Simulation summary

r²SCAN gives rhombohedral N4Nb2TiZr [No. 160] (-2% biaxial strain in the (0001) plane) (remark: doubtful) an energy relative to the unstrained cell of 12.94 meV/atom.

PBEsol gives Hf3TiB4 [Cmmm] (at 9 GPa) a lattice constant a of 6.576 Å, a lattice constant b of 9.312 Å, a lattice constant c of 3.302 Å, a density of 10.29 g/cm³, a mean distance to the nearest neighbour of 2.295 Å and a shortest distance from Hf to its first shell of neighbours of 2.330 Å.

HSE06@PBE gives a two-dimensional structure of BaO4Sn3 (remark: doubtful) an ionization energy of 5.8 eV.

PBE predicts that chalcopyrite As2SnZn [No. 122] has a volume of 26 Å³ per atom. As measured, As2SnZn (I-42d) has a volume of 25.04 Å³/atom (diffraction).

PBEsol gives orthorhombic Ge2NbSi2Ti3 [No. 47] a density of states within about 0.2 eV of the Fermi level of 0.612 states/eV per atom.

PBE gives tetragonal InPPt5 [No. 123] (+1% biaxial strain in the (110) plane) a strain normal to the (110) plane of -0.688 %.

PBE gives ClK a volume of 32 Å³ per atom. As measured, it has a volume of 31.15 Å³/atom (diffraction).

PBE predicts that orthorhombic GaLiS2 [No. 29] (remark: doubtful) has a hole mass (harmonic mean over directions) of 0.849 m_e.

MACE-MPA-0 (machine-learned potential) gives cubic Al2IrLi [No. 225] a volume of 14 Å³ per atom. As measured, Al2IrLi (Fm-3m) has a volume of 13.54 Å³/atom (diffraction).

PBE gives Zr6NbGeO16 [C2] a formation energy of -3.1 eV per atom.

PBE gives a sheet of Ge2SSe3 (on the lattice of Sn2SSe3) a mean distance to the nearest neighbour of 2.567 Å, a height between the outermost atoms of 2.987 Å and a mean distance from the Ge site to its 6 nearest neighbours of 2.624 Å.

LDA gives cubic AgAu2Ni [No. 216] a volume of 15 Å³ per atom.